Calculated properties

| compound | symmetry | system | method | remark | calculated VBM–CBM gap [eV] | observed |
|---|---|---|---|---|---|---|
| NbSe4W | Cm | - | r²SCAN+D3(BJ) | - | 0.00 | - |
| MgRhZn | Pm | - | HSE | - | 0.00 | - |
| Cu4O4S3SeY4 | I4mm | - | GGA-PBEsol | - | 1.50 | - |
| Al3MnSi2Zr3 (10-10) | P-62m | thickness t = 17.0 Å | GGA-PBEsol | - | 0.00 | - |
| La4PdRh (1 0 1) | P4/mcc | thickness t = 7.1 Å | HSE | - | 0.00 | - |
| Au3CoCu2Sn6 | C2/m | - | HISS | - | 0.00 | - |
| Co4TaTi5 (1 1 0) | P4/mmm | thickness t = 8.3 Å | r²SCAN | doubtful | 0.00 | - |
| AsLi6Sb (11-20) | P-6m2 | thickness t = 9.0 Å | BLYP | - | 1.01 | - |
| AgGaP2S2Se4 | C2 | - | r²SCAN+D3(BJ) | - | 1.01 | - |
| La2Pd4AgGa3 | P-4m2 | - | HSE | - | 0.00 | - |
| FeMgPtRh (1 1 0) | F-43m | thickness t = 8.6 Å | HSE | - | 0.00 | - |
| CrNb3 (1 1 0) | Fm-3m | thickness t = 4.5 Å | SOGGA | - | 0.00 | - |
| In2AlPAs2 | P-3m1 | (10-10) surface, 13.4 Å film | HSE | - | 0.00 | - |
| Co2CuPt2 (1 1 0) | Imm2 | thickness t = 8.5 Å | r²SCAN | - | 0.00 | - |
| Ge6Mn6Y (10-11) | P6/mmm | thickness t = 11.6 Å | DFT-LDA | - | 0.00 | - |
| TiNbCo2Si2 | Cm | - | TM | - | 0.00 | - |
| Fe2Mg (10-10) | P63/mmc | thickness t = 4.1 Å | WC | - | 0.00 | - |
| TiIr2In | P4/mmm | (110) surface, 8.4 Å film | HSE | - | 0.00 | - |
| La4Fe4Si3Ge5 | Cm | - | HISS | - | 0.00 | - |
| IrPZr2 (0 0 1) | P21/m | thickness t = 21.2 Å | HSE | - | 0.00 | - |
| In2PSb (0 1 0) | P21/m | thickness t = 8.3 Å | BEEF-vdW | - | 0.00 | - |
| AuCuPd2Sn4 | - | (10-10) thin film, ca. 11 Å thick, outermost tin exchanged for lead | HISS+SOC | - | 0.00 | - |
| CeCuOTe | P4/nmm | (100) surface, 6.0 Å film | GGA-PBEsol | - | 0.00 | - |
| BaCoLa2 (11-20) | P-3m1 | thickness t = 4.1 Å | HSE | - | 0.00 | - |
| Y5Sc4In4 | I4/m | (101) surface, 13.2 Å film | r²SCAN | - | 0.00 | - |
| In2Pd6Sc3Y | Immm | - | optPBE-vdW | - | 0.00 | - |
| In3Zn2 (1 0 1) | P4/mbm | thickness t = 12.6 Å | HSE | - | 0.00 | - |
| HfS4Zr | C2/m | free-standing 2D crystal, layer number N = 1 | r²SCAN+D3(BJ) | - | 1.55 | - |
| Ca3O6W | R-3 | - | GGA-PBEsol | - | 3.36 | Ca3O6W (P21/c): band gap = 3.6 eV (powder, diffuse reflectance) |
| orthorhombic GeN2Zn | Pna21 | - | HSE | - | 3.26 | band gap = 3.42 eV (powder) |
| Cu8Ge (1 0 0) | I4/mmm | thickness t = 7.6 Å | HSE | - | 0.00 | - |
| Al3InSb4 (0 1 0) | Cm | thickness t = 8.9 Å | HSE | - | 1.34 | - |